Formula; Space group; Functional; Volume [A^3/atom]; observed
V-W-Mo compound V₃W₃Mo; #2; PBEsol; 14; -
Pd-Ag-Sn compound Pd₄AgSn; #12; r2SCAN; 16; -
sodium silver fluoride NaAgF₂; #12; HSE06; 16; -
PdAl; P213; r2SCAN; 14; -
Ta-Ir-Al compound Ta₂IrAl₃; #194; PBEsol; 15; -
In₅NAs₃Sb; #160; PET-OMAD-S (machine-learned potential); 27; -
Cu-Al compound Cu₈Al₃; #12; r2SCAN; 12; -
Y-Ru-Sn compound YRu₄Sn₆; #121; PBEsol; 21; -
RuRh3; P4/mmm; PBEsol; 13; -
hafnium vanadium manganese silicide HfVMnSi₂; #12; r2SCAN; 14; -
TlK₂PO₄; #44; MACE-MPA-0 (machine-learned potential); 18; -
cesium oxide CsO₃; #14; PBEsol; 20; -
Ca3Ag3PSb2; P-62m; PET-OMat-S (machine-learned potential); 24; -
Au-Ag compound Au₂Ag; #62; vdW-DF-C09; 17; -
silver indium titanium sulfide AgInTiS₃; #63; r2SCAN; 22; -
V3Ru2; P4/mmm; r²SCAN+rVV10; 13; -
Mn-Co-Pd-Ni compound MnCoPd₂Ni₈; #2; PBEsol; 11; -
Pt-Zn-In compound PtZnIn; #216; r2SCAN; 20; -
SnSiS2Se2; P1; MACE-MPA-0+D3(BJ) (machine-learned potential); 22; -
Cu₆Ba₃Si₂Ge; #12; PBEsol; 21; -
Nb-W-Mo compound Nb₅W₄Mo; #123; SevenNet-0 (machine-learned potential); 17; -
Rh₄P₄SeS₃; #146; PBEsol; 15; -
La-Au-Ag compound La₄Au₂Ag₃; #164; PET-OMAD-S (machine-learned potential); 25; -
Li2NbF6; P-31m; PBEsol; 11; volume 10.95 Å³/atom (diffraction)
CdSe; C2; MACE-MPA-0 (machine-learned potential); 27; CdSe (P63mc): volume 28.05 Å³/atom (diffraction)
Sn₄Ge₄SeS₃Te₄; #8; rev-vdW-DF2; 27; -
La-Y-Al compound LaYAl₂; #139; r2SCAN; 25; -
Li2NbO3; C2/m; SevenNet-0 (machine-learned potential); 10; -
barium magnesium silicide BaMg₂Si₂; #139; r2SCAN; 24; volume 23.98 Å³/atom (diffraction)
Ni-Cu-Al compound NiCu₂Al₃; #123; PET-OMat-S (machine-learned potential); 13; -
Mn2Fe; C2/m; SevenNet-0 (machine-learned potential); 11; -
Hg₇Cd₅S₁₀Se₂; #6; PBEsol; 26; -